First-principles data

Calculations on NaScHf2O6 in Pmm2 (at 1.5 GPa) with DFT-PBEsol yield a lattice constant a of 3.964 Å, a lattice constant b of 8.129 Å, a lattice constant c of 4.111 Å, a density of 6.529 g/cm³, a mean distance to the nearest neighbour of 2.065 Å and a longest distance from Hf to its first shell of neighbours of 2.149 Å. With PBE+D3(BJ), we obtain for ordered In0.5Ga0.5S0.5Se0.5 in No. 164 (+2.4% biaxial strain in the (0001) plane) a lattice constant a of 3.890 Å, a lattice constant c of 15.89 Å, a density of 4.713 g/cm³, a mean distance to the nearest neighbour of 2.534 Å, a shortest distance from In to its first shell of neighbours of 2.628 Å and a longest distance from In to its first shell of neighbours of 2.628 Å. With DFT (LDA), we obtain for rutile SnO2 (+1% biaxial strain in the (001) plane) a lattice constant a of 4.778 Å, a lattice constant c of 3.177 Å, a density of 6.903 g/cm³, a mean distance to the nearest neighbour of 2.059 Å, a shortest distance from O to its first shell of neighbours of 2.059 Å and a longest distance from O to its first shell of neighbours of 2.067 Å. Measurements on unstrained SnO2 (P42/mnm) find a = 4.74, c = 3.187 Å (powder, room-temperature XRD). Measurements on unstrained SnO2 (cassiterite, P42/mnm) find a density of 6.8 g/cm³ (natural mineral, specific gravity). With DFT-r2SCAN, we obtain for LiTi3O4 in No. 65 (at 10 GPa) a lattice constant a of 5.896 Å, a lattice constant b of 8.127 Å, a lattice constant c of 2.905 Å, a density of 5.119 g/cm³, a mean distance to the nearest neighbour of 2.004 Å and a shortest distance from O to its first shell of neighbours of 1.932 Å.